DFT results

Compound	Space group	lab value	Method	Remark	Result
CSSb2	#194	-	MACE-MPA-0 (machine-learned potential)	-	elastic tensor component C44 62.38 GPa; isotropic Poisson ratio (VRH) 0.316; polycrystalline longitudinal elastic wave velocity vl 4.901 km s⁻¹; transverse wave speed cT in a polycrystalline solid 2.545 km s⁻¹; Debye temperature (elastic) 317.0 K
CNTa4	#157	-	SevenNet-0 (machine-learned potential)	-	elastic tensor component C44 81.04 GPa
CaMg2Sb2	P-3m1	longitudinal speed of sound = 4.33 km/s (polycrystal), transverse speed of sound = 2.716 km/s (polycrystal)	SevenNet-l3i5+D3(BJ) (machine-learned potential)	-	elastic tensor component C44 22.58 GPa; isotropic Poisson ratio (VRH) 0.298; polycrystalline longitudinal elastic wave velocity vl 4.202 km s⁻¹; transverse wave speed cT in a polycrystalline solid 2.254 km s⁻¹; Debye temperature (elastic) 248.1 K
AsBaNi2P	#99	-	MACE-MPA-0 (machine-learned potential)	-	elastic tensor component C44 41.54 GPa
In2P3Tl	#156	-	SevenNet-l3i5 (machine-learned potential)	-	elastic tensor component C44 28.52 GPa; isotropic Poisson ratio (VRH) 0.241; polycrystalline longitudinal elastic wave velocity vl 4.135 km s⁻¹; transverse wave speed cT in a polycrystalline solid 2.417 km s⁻¹; Debye temperature (elastic) 266.3 K
MoO9Re2	#123	-	CHGNet 0.3.0 (machine-learned potential)	-	elastic tensor component C44 47.71 GPa; isotropic Poisson ratio (VRH) 0.290; polycrystalline longitudinal elastic wave velocity vl 7.265 km s⁻¹; transverse wave speed cT in a polycrystalline solid 3.950 km s⁻¹; Debye temperature (elastic) 546.4 K
Al2NP	#115	-	PBE	doubtful: differences from other cells or methods may come from unequal k-meshes, smearings or other settings	elastic tensor component C44 86.96 GPa
Fe2MnNi9	#164	-	MEAM (force field)	-	elastic tensor component C44 73.51 GPa
IrLi2O6Os	#146	-	PET-OMat-S (machine-learned potential)	-	elastic tensor component C44 94.93 GPa
B2 AgMg	-	C44 = 47.55 GPa (single crystal, 300 K, ultrasonic pulse-echo)	PW91	-	elastic tensor component C44 48.17 GPa
AlGaSb2	#115	Al0.5Ga0.5Sb (alloy, F-43m): Knoop hardness = 335 kgf/mm², or 3.29 GPa (polycrystal)	PET-OMAD-S (machine-learned potential)	-	elastic tensor component C44 36.45 GPa; isotropic Poisson ratio (VRH) 0.257; Vickers hardness (empirical model) 4.203 GPa; polycrystalline longitudinal elastic wave velocity vl 4.169 km s⁻¹; transverse wave speed cT in a polycrystalline solid 2.384 km s⁻¹; Debye temperature (elastic) 257.2 K
Al2CoCu	#187	-	PET-OMat-S (machine-learned potential)	-	elastic tensor component C44 86.35 GPa; isotropic Poisson ratio (VRH) 0.259; polycrystalline longitudinal elastic wave velocity vl 6.360 km s⁻¹; transverse wave speed cT in a polycrystalline solid 3.626 km s⁻¹; Debye temperature (elastic) 510.9 K